Simulation summary

At the SevenNet-l3i5 (machine-learned potential) level, Th<sub>2</sub>CuAgP<sub>2</sub>O<sub>2</sub> (#115) shows a volume of 16.7 Å³/atom. According to r2SCAN meta-GGA, A15 Mo<sub>3</sub>Ir has a volume of 15.3 Å³/atom. At the DFT (PBEsol) level, ordered Ba<sub>0.5</sub>Sr<sub>0.5</sub>MgO<sub>4</sub> (#5) (SL with (m, n) = (1, 1)) shows a volume of 12.7 Å³/atom. At the PET-OMAD-S+D3(BJ) (machine-learned potential) level, ordered Ba<sub>0.5</sub>Ca<sub>0.5</sub>ZnBiH (#6) (SL with (m, n) = (2, 2)) shows a volume of 20.7 Å³/atom. According to PET-OMAD-S (machine-learned potential), V<sub>5</sub>Pd (#123) has a volume of 13.2 Å³/atom. According to GAM, Hf<sub>3</sub>Zr<sub>3</sub>GeBi<sub>2</sub> (#174) (SL with (m, n) = (1, 1)) (remark: doubtful: it relaxed to a cell whose proportions differ from the given one's by over 8%) has a volume of 22.6 Å³/atom. At the DFT (PBEsol) level, chalcopyrite zinc tin antimonide shows a volume of 31.0 Å³/atom. At the MACE-MPA-0 (machine-learned potential) level, CaMgLa2Ga8 (P-4m2) (1 + 1 superlattice) shows a volume of 21.0 Å³/atom. At the r2SCAN meta-GGA level, TaRhCuNi<sub>3</sub> (#160) shows a volume of 12.1 Å³/atom. At the r2SCAN meta-GGA level, ErIrGe3 (I4mm) shows a volume of 19.1 Å³/atom. At the DFT (PBEsol) level, WNi<sub>2</sub> (#63) shows a volume of 12.0 Å³/atom. According to BEEF-vdW, ordered CoAl<sub>0.5</sub>Ga<sub>0.5</sub>Ge (#14) (SL with (m, n) = (2, 2)) has a volume of 14.9 Å³/atom. According to PET-OMAD-S+D3(BJ) (machine-learned potential), ScHBr<sub>2</sub> (#194) has a volume of 17.8 Å³/atom. According to PET-OMat-S (machine-learned potential), ordered TiFe<sub>2</sub>Al<sub>0.5</sub>Ga<sub>0.5</sub> (#51) (SL with (m, n) = (2, 2)) has a volume of 12.5 Å³/atom. According to PET-OMat-S (machine-learned potential), V<sub>6</sub>RhGa (#200) has a volume of 13.7 Å³/atom. According to r2SCAN meta-GGA, Hf<sub>4</sub>Ni (#139) has a volume of 19.6 Å³/atom. At the HSEsol level, SrCaIr2O6 (C2/m) (2 + 2 superlattice) shows a volume of 11.4 Å³/atom. At the DFT (PBEsol) level, NbRu<sub>2</sub>Ti (#123) shows a volume of 14.8 Å³/atom. At the HSE06 hybrid DFT level, Mg<sub>2</sub>ZnAl<sub>2</sub> (#10) (remark: doubtful) shows a volume of 18.7 Å³/atom. At the r2SCAN meta-GGA level, BaAu<sub>2</sub>Al<sub>2</sub> (#129) shows a volume of 22.7 Å³/atom. At the BEEF-vdW level, CuInSeS (#25) (SL with (m, n) = (3, 3)) shows a volume of 24.2 Å³/atom. At the PET-OMat-S (machine-learned potential) level, B19 NbPt shows a volume of 16.6 Å³/atom. According to r2SCAN+D3(BJ), ordered Hf<sub>0.25</sub>Zr<sub>0.25</sub>Ti<sub>0.5</sub>Te<sub>2</sub> (#10) (SL with (m, n) = (2, 2)) has a volume of 28.7 Å³/atom. When GaTe (C2/m) is measured, the volume is 29.94 Å³/atom (diffraction). According to r2SCAN meta-GGA, rock-salt gallium telluride has a volume of 25.1 Å³/atom.